[PBEsol+DMFT at 600 K with a fixed double counting] iron digermanide (FeGe₂) (I4/mcm), double counting: fixed, kelvin: 600: magnetic-ion character at the poorer band edge in DMFT, set to 0 if gapless or if a wide band determines the gap = 0.0 %
[r²SCAN] InNb₂CTe₂ (P3̄m1): net magnetic moment μ = 0.00 μB/atom
[r2SCAN+U] MnAuF₅ (Cm): net magnetic moment μ = 0.00 μB/atom
[r2SCAN+rVV10] K₂MnVF₆ (R3̄): net magnetic moment μ = 0.20 μB/atom
[r²SCAN] Fe2P-type dimanganese phosphide: ρ_calc = 6.27 g/cc, energy relative to the most stable decomposition products = 13 meV per atom, cohesion energy = 3.82 eV/atom, DOS at EF = 0.48 per eV per atom; vs experiment: density 6.32 g/cm³ (Fe2P type)
[HSEsol] KAlS₂ (C2/c): calculated electronic band gap = 4.45 eV
[GGA-PBE] Ca₂CoWO₆ (P2₁/c): ρ_calc = 5.88 g/cc, energy relative to the most stable decomposition products = 66 meV per atom, cohesion energy = 5.91 eV/atom
[r2SCAN+U] Li₂TiVO₅ (P4/nmm) (remark: the magnetic order is undecided): net magnetic moment μ = 0.00 μB/atom
[r²SCAN] potassium fluoroborate (KBF₄) (Pnma): atomic volume = 16.6 Å3/atom; vs experiment: volume 13.90 Å³/atom (diffraction)
[r²SCAN] ScNiAl₄Si₂ (R3̄m): atomic volume = 17.1 Å3/atom
[r²SCAN] MnFe₂SnS₆ (P3̄m1): net magnetic moment μ = 0.00 μB/atom
[PBE+U] layered Li2MnO3 (C2/m): atomic volume = 8.6 Å3/atom; vs experiment: volume 8.32 Å³/atom (diffraction)
[GGA-PBE] Sc₄Pd₃Sb₄ (P4̄3m): calculated electronic band gap = 0.00 eV
[HSE] Rb4Au2O (I4/mmm): calculated electronic band gap = 1.30 eV
[r2SCAN+rVV10] rhenium tetrafluoride (ReF₄) (P2/c): ρ_calc = 6.37 g/cc, energy relative to the most stable decomposition products = 79 meV per atom, cohesion energy = 4.44 eV/atom; vs experiment: ReF4 (phase not stated): density 7.49 g/cm³
[r2SCANh] Lu₂Hf₅O₁₃ (P1): calculated minimum direct band gap = 5.83 eV, calculated electronic band gap Eg with SOC included = 5.64 eV, ρ_calc = 10.37 g/cc, energy relative to the most stable decomposition products = 6 meV per atom
[r²SCAN] Mn₆RuGe (Fm3̄m): atomic volume = 14.0 Å3/atom
[the free ion's multiplets] Sm₂Mg₃Cd (R3̄m): free-ion μ_eff of the f ion at 300 K = 1.6 Bohr magnetons
[GGA-PBE] quartz (silica) (P3₁21): ρ_calc = 2.49 g/cc, energy relative to the most stable decomposition products = 10 meV per atom, cohesion energy = 6.38 eV/atom; vs experiment: density 2.65 g/cm³ (β-quartz (low-temperature, trigonal), 298 K), cohesive energy 1859 kJ/mol, or 6.4226 eV per atom (α-quartz, 298 K, enthalpy of atomisation from thermochemical data)
[the RPA on the volume (on PBEsol's orbitals)] half-Heusler ScPtSb (F-43m): equilibrium volume V0 within the random phase approximation (RPA) = 21.20 Å3/atom
[HSE] SrZn(CO3)2 (R-3): net magnetic moment μ = 0.00 μB/atom
[a learned potential, which relaxed it where DFT didn't] Li3FePdO5 (Cm): volume of the structure optimised with an ML potential alone = 8.94 Å3/atom, energy of formation from structural optimisation using only a machine-learning force field = -1.596 eV/atom, energy above the convex hull after relaxation with a machine-learned potential alone = 80 meV per atom
[r²SCAN] Pd2Cu2Au (P4/nmm): ρ_calc = 12.67 g/cc, cohesion energy = 3.99 eV/atom, DOS at EF = 0.29 per eV per atom
[r²SCAN] KNa₂BO₃ (Pmmn): atomic volume = 13.3 Å3/atom; vs experiment: volume 13.45 Å³/atom (diffraction)